First-principles data

Crystal	Space group	Method	Result	expt.
KTiF4	P4/mmm	r²SCAN+U	largest local moment 0.70 Bohr magnetons; saturation magnetisation μ_0M_s 0.00 T; magnetic energy difference ΔE = E_other − E_FM (lowest-energy other order) -26.1 meV per magnetic atom	-
TaW2ReB4	Pmm2	r²SCAN	E_form -0.4 eV atom⁻¹	-
AgI	Fm-3m	HSE06	calculated VBM–CBM gap 1.7 eV	AgI (P63mc): band gap = 2.8 eV
Cs2AgAsSe4	Fddd	PBE	calculated direct gap E_g^dir 1.08 eV	-
PbThF6	P-6m2	HSE06	atomic volume 14 Å3/atom	-
PbAs2O6	P-31m	HSEsol	calculated direct gap E_g^dir 4.39 eV; bandgap calculated with spin–orbit coupling (SOC) 3.82 eV; D_calc 6.75 g/cm^3; E_hull (compound itself excluded from the hull) -84 meV atom⁻¹	density = 6.42 g/cm³ (288 K, specific gravity 15/15 C, crystalline salt)
HfZrNi2	Amm2	r²SCAN	atomic volume 16 Å3/atom	-
CsS3	P-1	G0W0 with spin-orbit coupling	calculated VBM–CBM gap 3.2 eV	-
Na2PtS2	Cmc21	r²SCAN+rVV10	E_form -1.0 eV atom⁻¹	-
TlGaTe2	I4/mcm	PBE	net magnetization 0.0 μB per atom	-
CsLiVTe2	I-4m2	PBE	net magnetization 0.6 μB per atom	-
HfTe2Se3	Cmcm	r²SCAN	net magnetization 0.0 μB per atom	-
CsAgCl2	Cmcm	r²SCAN	D_calc 4.30 g/cm^3	-
HfONH	Pnma	r²SCAN	atomic volume 9 Å3/atom	-
K4FeTe3O12	R3m	r²SCAN	E_form -1.5 eV atom⁻¹	-
FeReSiO7	R3	r²SCAN+U	atomic volume 17 Å3/atom	-